formula & symmetry & expt. & functional & bulk modulus B [GPa] \\
\hline
Hf2ZrCuN & P4/mmm & - & PET-OMat-S (machine-learned potential) & 159 \\
BaCN2 & C2/m & BaCN2 (tetragonal, I4/mcm): bulk modulus = 69 GPa (powder, 300 K, high-pressure synchrotron X-ray diffraction in diamond anvil cell) & DFT (PBEsol) & 53 \\
LaSc2In2N5 & C2/m & - & DFT (r2SCAN) & 160 \\
Ga2AlAsSe2S & Cm & - & PBE0-1/3 & 42 \\